First-principles data

WC predicts that a sheet of WMo3SSe7 (-2% biaxial strain in its plane) has an effective mass of electrons of 0.71 m₀. DFT-LDA predicts that O5W2 (space group Cmmm) has a D(E) averaged from about 0.2 eV below to about 0.2 eV above EF of 0.260 states/eV per atom. In the lab, FePt3 (Pm-3m) at ambient pressure shows a volume of 14.42 Å³/atom (diffraction). GGA-PBEsol gives FePt3 (space group P4/mmm) (at 3 GPa) an average volume per atom of 14.1 Å³ per atom. PBE+U predicts that Cr2Ge2MnO6 (space group Pnnm) has a computed E_CBM − E_VBM over the mesh k-points only (may exceed the true Eg, taken as 0 if below 0.1 eV) of 1.34 eV. GGA-PBEsol gives Cs2FI (space group R-3m) (at 4.5 GPa) an average volume per atom of 31.6 Å³ per atom. In experiments on HgO (Pnma), the band gap is 1.9 eV (powder). HSE06@PBE predicts that HgO (space group P3221) has a computed Eg of 2.15 eV. GGA-PBEsol predicts that Al2O4Zn (space group Fd-3m) (on the lattice of ZnGa2O4) has a VRH Poisson's ratio of 0.218, a vL (polycrystal) of 7.852 km s⁻¹, a S-wave velocity of the polycrystalline material of 4.714 km s⁻¹ and a Debye temperature from elastic constants of 712.2 K. As measured, O2Si (P3221) has a bulk modulus of 37 GPa (quartz, adiabatic). DFT-LDA gives quartz (O2Si) (space group P3221) a bulk modulus K of 50 GPa. GGA-PBE predicts that Al3NP2 (space group P3m1) (-1.5% biaxial strain in the (0001) plane) has a lowest optical phonon frequency at Γ (imaginary shown as negative) of 90.94 cm-1. GGA-PBEsol gives MgSnCTe (space group R3m) a crystal density of 4.868 g/cm³, an avg. NN distance rNN of 2.313 angstrom, a cell parameter a of 3.953 angstrom, a c lattice constant of 21.38 angstrom and a mean Te-site bond distance (CN = 4) of 2.925 angstrom. HSE predicts that an atomically thin sheet of AlTe4V (remark: not the ground state) has a maximum spin magnetic moment on a single atom of 1.369 Bohr magnetons. PBE0@PBE predicts that a sheet of Al2TeSe has a computed minimum direct band gap of 3.358 eV. GFN1-xTB (tight binding) predicts that NbW3S2Se6 (space group Pm) has a bulk modulus K of 54 GPa. PW91 gives As2BaNi2O8 (space group R-3) (remark: doubtful) an effective mass of electrons of 4.14 m₀. HSE06@PBE predicts that AsGaP2S6 (space group P21) has a computed minimum direct band gap of 1.588 eV. Experiment gives unstrained AgAlSe2 (I-42d) a band gap of 2.55 eV. HSE06@PBE gives chalcopyrite AgAlSe2 (+3% biaxial strain in the (110) plane, other dimensions held) a computed minimum direct band gap of 1.937 eV. r²SCAN gives monoclinic HNaO (-2% biaxial strain in the (001) plane) a total energy per atom referenced to zero strain of 3.088 meV per atom and a mean biaxial stress (tension positive) of -2.486 GPa. Experiment gives Cs2LiLaBr6 (Fm-3m) a = 11.279 Å (elpasolite (cubic K2NaAlF6 type), powder X-ray diffraction). Experiment gives Cs2LiLaBr6 (elpasolite, Fm-3m) a density of 4.2 g/cm³ (single crystal, Ce-doped). r²SCAN gives elpasolite Cs2LiLaBr6 (space group Fm-3m) a crystal density of 4.080 g/cm³, an avg. NN distance rNN of 3.012 angstrom, a cell parameter a of 11.32 angstrom and a mean Br-site bond distance (CN = 2) of 2.830 angstrom. rigid-ion Morse (force field) predicts that GeMg2O6Ti (space group R3) (at 20 GPa) has an average volume per atom of 9.4 Å³ per atom. vdW-DF-cx gives CoNi6PtSi8 (space group Pm) (remark: doubtful: it includes the strain energy of another functional's geometry) a ΔHf of -0.55 eV atom⁻¹. rev-vdW-DF2 gives CdGeSb2Se5 (space group P3m1) (-1% biaxial strain in the (0001) plane) a computed Eg of 0.25 eV. SevenNet-0 (machine-learned potential) gives BiKTe2 (space group R-3m) (on the lattice of TlBiTe2) an elastic modulus C44 of 16.16 GPa, a VRH Poisson's ratio of 0.323, a vL (polycrystal) of 2.772 km s⁻¹, a S-wave velocity of the polycrystalline material of 1.419 km s⁻¹ and a Debye temperature from elastic constants of 142.8 K. PET-MAD-S 1.6 (machine-learned potential) predicts that AlGa2N3 (space group P3m1) (+3% biaxial strain in the (0001) plane) (remark: without LO-TO splitting) has a maximum zone-center phonon frequency (no LO-TO splitting) of 748 cm-1. PET-OMat-S (machine-learned potential) gives Si3W2Zr3 (space group P63/mcm) a bulk modulus K of 169 GPa. GGA-PBE gives In2GaAl3P6 (space group P3m1) (on the lattice of In2GaAl3As6) a G_Hill of 36.60 GPa, a modulus of elasticity (Hill average) of 84.56 GPa, an elastic modulus C11 of 92.85 GPa, an elastic modulus C12 of 18.94 GPa and an elastic modulus C13 of 9.67 GPa. Experiment gives AlLaO3 (R-3c) a band gap of 5.6 eV (single crystal, optical measurement). PBE+D3(BJ) predicts that AlLaO3 (space group P3m1) has a computed minimum direct band gap of 2.635 eV. TPSS predicts that BaMg2Pb2 (space group P4/nmm) (remark: doubtful) has a D(E) averaged from about 0.2 eV below to about 0.2 eV above EF of 0.233 states/eV per atom. DFT-LDA predicts that CuMgO2 (space group P3m1) (P3m1 order with 38% unlike pairs) (remark: doubtful) has an average volume per atom of 10.6 Å³ per atom. AM05 gives epsilon-FeSi-type NiSi a D(E) averaged from about 0.2 eV below to about 0.2 eV above EF of 0.325 states/eV per atom. DFT-LDA gives cubic SrVO3 (space group Pm-3m) (-1.5% biaxial strain in the (110) plane, other dimensions held) (remark: doubtful) a spin polarization P close to the Fermi level of 6.56 % and a maximum spin magnetic moment on a single atom of 0.182 Bohr magnetons. GGA-PBEsol gives Pb2HfTiO6 (space group R3m) a bulk modulus K of 143 GPa. GGA-PBE predicts that GeO4Zr (space group I-4m2) has an effective mass of electrons of 0.62 m₀.